Calculated properties

Within vdW-DF3-opt1, trigonal Nb2SSeTe2 (P3m1, No. 156) (P3m1 site ordering, fraction of unlike pairs = 31%) is found to have a density of states within about 0.4 eV of the Fermi level of 0.768 states/eV per atom. Within HSE12, Ba5SrLa2In8 (I4/mmm) is found to have a density of states within about 0.4 eV of the Fermi level of 0.485 states/eV per atom. Within DFT-HSE06, monoclinic InGaAl4P2As4 (C2/m, No. 12) is found to have a density of states within about 0.4 eV of the Fermi level of 0.302 states/eV per atom. orthorhombic Ru2In3Pb (Pmna, No. 53) was studied in DFT-PBEsol, where its density of states within about 0.4 eV of the Fermi level equals 0.594 states/eV per atom, its shear modulus (Hill average) equals 53.50 GPa, its Young's modulus (Hill average) equals 137.4 GPa, its highest zone-centre vibration of the computed cell equals 234.2 cm⁻¹, its energy relative to the Fmmm order equals 0.994 meV/atom and its Poisson's ratio (Hill average) equals 0.285. Within DFT-r2SCAN, monoclinic Ni4Sn3Sb (C2/m, No. 12) is found to have a density of states within about 0.4 eV of the Fermi level of 0.454 states/eV per atom and an energy relative to the Pmm2 order of 1.007 meV/atom. Within DFT-r2SCAN, Pd4Cd3 (R-3) (on the lattice of Pd4In3) is found to have a density of states within about 0.4 eV of the Fermi level of 0.353 states/eV per atom, an elastic constant C11 of 170.6 GPa, an elastic constant C12 of 91.35 GPa, an elastic constant C13 of 71.22 GPa, an elastic constant C33 of 202.9 GPa and an elastic constant C44 of 12.55 GPa. Sn6N6TeS2 (P-31m) was studied in DFT-HSE06, where its density of states within about 0.4 eV of the Fermi level equals 0.141 states/eV per atom, its elastic constant C11 equals 228.7 GPa, its elastic constant C12 equals 100.9 GPa, its elastic constant C13 equals 85.27 GPa, its elastic constant C33 equals 202.7 GPa and its elastic constant C44 equals 16.36 GPa. orthorhombic TiNb11 (Immm, No. 71) was studied in DFT-r2SCAN, where its density of states within about 0.4 eV of the Fermi level equals 1.395 states/eV per atom. monoclinic NbV3Co4Si4 (Pm, No. 6) was studied in WC, where its density of states within about 0.4 eV of the Fermi level equals 0.706 states/eV per atom. Within BEEF-vdW, Sc6Co3AsP2 (C2) (at 5 GPa) is found to have a density of states within about 0.4 eV of the Fermi level of 0.699 states/eV per atom. trigonal Ti5Ru7 (P-3m1, No. 164) was studied in DFT-PBEsol, where its density of states within about 0.4 eV of the Fermi level equals 1.110 states/eV per atom. trigonal TaSn3S2Se6 (P3m1, No. 156) (pressure: 3 GPa) was studied in r2SCAN+D3(BJ), where its density of states within about 0.4 eV of the Fermi level equals 0.187 states/eV per atom. Within DFT-r2SCAN, tetragonal Sc8Fe3RuPd4 (I4/mmm, No. 139) is found to have a density of states within about 0.4 eV of the Fermi level of 0.326 states/eV per atom. Within DFT-r2SCAN, Ru4CoCu3Al8 (Amm2) is found to have a density of states within about 0.4 eV of the Fermi level of 0.368 states/eV per atom. cubic Lu2V2O7 (Fd-3m, No. 227) (keeping the Lu2Zr2O7 lattice) was studied in DFT-r2SCAN, where its density of states within about 0.4 eV of the Fermi level equals 0.228 states/eV per atom, its spin polarisation near the Fermi level equals 99.99 % and its largest spin moment on one atom equals 1.063 μB. In the lab, unstrained Lu2V2O7 (Fd-3m) shows an ordered moment of 0.97 μB (powder, for V, 5 K, SQUID saturation moment per V). Within DFT-HSE06, triclinic Sc2Al3SiGe (P-1, No. 2) (+1.5% (001) biaxial strain) is found to have a density of states within about 0.4 eV of the Fermi level of 0.254 states/eV per atom. Within DFT-PBEsol, tetragonal MoZrTi2O8 (P422, No. 89) (pressure: 4.5 GPa) is found to have a density of states within about 0.4 eV of the Fermi level of 0.237 states/eV per atom, a spin polarisation near the Fermi level of 43.08 % and a largest spin moment on one atom of 1.502 μB. Within DFT-PBEsol, rhombohedral Ta6Pd7 (R-3m, No. 166) is found to have a density of states within about 0.4 eV of the Fermi level of 0.938 states/eV per atom, a shear modulus (Hill average) of 81.88 GPa, a Young's modulus (Hill average) of 219.6 GPa, an elastic constant C11 of 380.0 GPa, an elastic constant C12 of 167.7 GPa and an elastic constant C13 of 143.8 GPa. Within LDA+SOC, tetragonal CuAuLi8 (I4_1/a, No. 88) (-1% (001) biaxial strain) is found to have a density of states within about 0.4 eV of the Fermi level of 0.352 states/eV per atom, an energy relative to the unstrained cell of 0.339 meV/atom and a mean in-plane stress, positive in tension of -0.457 GPa. tetragonal Ni6CoSi7 (P4/mmm, No. 123) (keeping the Ru6CoSi7 lattice) was studied in DFT-r2SCAN, where its density of states within about 0.4 eV of the Fermi level equals 0.427 states/eV per atom. trigonal W3VS7Te (P3m1, No. 156) (AFM, alternating (10-10) planes) was studied in r2SCAN+D3(BJ), where its density of states within about 0.4 eV of the Fermi level equals 0.177 states/eV per atom and its largest spin moment on one atom equals 0.473 μB. Nb2Co3Si (P63/mmc) was studied in optB88-vdW, where its density of states within about 0.4 eV of the Fermi level equals 1.148 states/eV per atom. orthorhombic Fe6In2SnPb3 (Imm2, No. 44) (pressure: 6 GPa) was studied in HSE12 (remark: not the ground state), where its density of states within about 0.4 eV of the Fermi level equals 0.289 states/eV per atom, its spin polarisation near the Fermi level equals -8.81 % and its largest spin moment on one atom equals 2.978 μB. Within SCAN+rVV10, tetragonal La2MnPt3As4 (P-4m2, No. 115) (FM state) is found to have a density of states within about 0.4 eV of the Fermi level of 0.356 states/eV per atom, a spin polarisation near the Fermi level of -17.05 % and a largest spin moment on one atom of 3.910 μB.